Calculated properties

In experiments on bulk MgHg2 (tI6 (MoSi2), I4/mmm), the band gap is 0 eV (a metal, no gap).
Q: What does DFT-PBE give for a (100)-oriented surface of MgHg₂ (I4/mmm) (7.8 Å slab)?
A: The calculated energy band gap is 0.0 eV.

Task: estimate the DFT-PBE result for Cs₂NaGaCl₆ (R3̄m).
Answer: calculated energy band gap 2.9 eV

Q: What does revPBE+D3(BJ) give for MgZnSe2 (R-3m)?
A: The calculated energy band gap is 0.4 eV.

Q: What does MS2 give for Cd₃ZnTeSe₃ (R3m)?
A: The calculated energy band gap is 0.8 eV.

Task: estimate the DFT-HSE06 result for a (100)-oriented surface of PbSi₂C₃ (Imm2) (6.5 Å slab).
Answer: calculated energy band gap 1.0 eV

Task: estimate the DFT-PBE result for an isolated sheet of TiSn₂S₃Se₃ (remark: doubtful: so small a gap may close between the k-points).
Answer: calculated energy band gap 0.1 eV

Measurements on bulk V2CAs (MAX phase, P63/mmc) find a band gap of 0 eV (a metal, no gap).
Q: What does DFT-r2SCAN give for a (112̄0)-oriented surface of V₂CAs (P6₃/mmc) (6.1 Å slab)?
A: The calculated energy band gap is 0.0 eV.

Q: What does WC give for a (010)-oriented surface of Ta₃CN₂ (Amm2) (4.6 Å slab)?
A: The calculated energy band gap is 0.0 eV.

In the lab, AlAs (F-43m) shows a band gap of 2.15 eV (zincblende, 300 K, indirect).
Task: estimate the WC result for aluminum arsenide.
Answer: calculated energy band gap 1.3 eV

Q: What does HSE06@PBE give for the (010) surface of PbSn3O8 (Cmmm) (10.3 Å film)?
A: The calculated energy band gap is 1.4 eV.

When bulk Al2O3 (θ, C2/m) is measured, the band gap is 7.4 eV.
Task: estimate the DFT-PBEsol result for a (100)-oriented surface of θ-aluminum oxide (5.7 Å slab).
Answer: calculated energy band gap 4.2 eV

Task: estimate the DFT-PBEsol result for a (11-20) film of GaAlAs2 (about 8 Å thick ({110} on the underlying cubic axes), with P for the outermost As).
Answer: calculated energy band gap 1.1 eV

Task: estimate the DFT-PBE result for a (010)-oriented surface of VGeSn (Fdd2) (6.7 Å slab) (remark: doubtful).
Answer: calculated energy band gap 0.0 eV

Q: What does revPBE give for AuCd₃ (Pm3̄m)?
A: The calculated energy band gap is 0.0 eV.

Task: estimate the HSE06@PBE result for a sheet of In2SeS (Cm) (2 layers).
Answer: calculated energy band gap 1.9 eV

Task: estimate the DFT-HSE06 result for the (11-20) surface of PbSnSTe (R3m) (4.4 Å film).
Answer: calculated energy band gap 1.8 eV

As measured, bulk GaP (F-43m) has a band gap of 2.26 eV (approximate).
Q: What does PBEsol+D3(BJ) give for a (110)-oriented surface of gallium(III) phosphide (9.7 Å slab)?
A: The calculated energy band gap is 1.0 eV.

Experimentally, In0.5Ga0.5N (alloy, wurtzite, P63mc) has a band gap of 1.75 eV (film, 295 K, optical absorption).
Task: estimate the DFT-PBE result for InGaN₂ (P3m1).
Answer: calculated energy band gap 0.3 eV

Q: What does HSE06@PBE give for a (112̄0)-oriented surface of lanthanum yttrium oxide (P3m1) (7.6 Å slab)?
A: The calculated energy band gap is 4.3 eV.

Q: What does DFT-r2SCAN give for a (100)-oriented surface of TiWO₅ (Pmn2₁) (7.6 Å slab)?
A: The calculated energy band gap is 2.6 eV.

As measured, PbSb2O6 (P-31m) has an optical gap of 3.54 eV (taking the edge as indirect, at an unstated temperature, by diffuse reflectance, on a powder).
Q: What does DFT-HSE06 give for lead metaantimonate (P3̄1m)?
A: The calculated energy band gap is 3.1 eV.

Task: estimate the HSE06@PBE result for a (112̄0)-oriented surface of InAlPAs (R3m) (8.2 Å slab).
Answer: calculated energy band gap 2.0 eV

Task: estimate the PBE0 result for K₃TeF (R3̄m).
Answer: calculated energy band gap 4.2 eV

Q: What does B3LYP give for the (001) surface of alpha-cristobalite-like CO2 (P41212) (16.9 Å film)?
A: The calculated energy band gap is 8.0 eV.

Experimentally, bulk SiO2 (quartz, P3121) has a band gap of 9.0 eV (approximate).
Q: What does DFT-r2SCAN give for a (0001)-oriented surface of α-quartz silicon dioxide (5.5 Å slab)?
A: The calculated energy band gap is 4.1 eV.

Task: estimate the rev-vdW-DF2 result for an isolated sheet of PdNb₂S₃Se₃ (Cm) (2L).
Answer: calculated energy band gap 0.0 eV

Task: estimate the GLLB-SC result for a (001)-oriented surface of HfSnO₄ (P2₁/c) (10.8 Å slab).
Answer: calculated energy band gap 4.7 eV

In the lab, bulk GeSe (Pnma) shows a band gap of 1.2 eV (optical).
Task: estimate the DFT-PBEsol result for the (11-20) surface of rhombohedral GeSe (R3m) (15.7 Å film).
Answer: calculated energy band gap 0.5 eV

In experiments on bulk Ag2O (Pn-3m), the band gap is 1.2 eV (300 K).
Q: What does DFT-PBEsol give for a (111)-oriented surface of cubic silver(I) oxide (Pn3̄m) (10.9 Å slab)?
A: The calculated energy band gap is 0.4 eV.

Q: What does MS2 give for InBPSb (P3m1)?
A: The calculated energy band gap is 0.5 eV.

Q: What does DFT-PBEsol give for the (11-20) surface of PdTeSe (P3m1) (9.9 Å film)?
A: The calculated energy band gap is 0.0 eV.

Experimentally, KYS2 (R-3m) has a band gap of 4.01 eV (doped, band edge in photoluminescence excitation).
Q: What does DFT-PBE give for a (112̄0)-oriented surface of KYS₂ (R3̄m) (4.1 Å slab)?
A: The calculated energy band gap is 3.0 eV.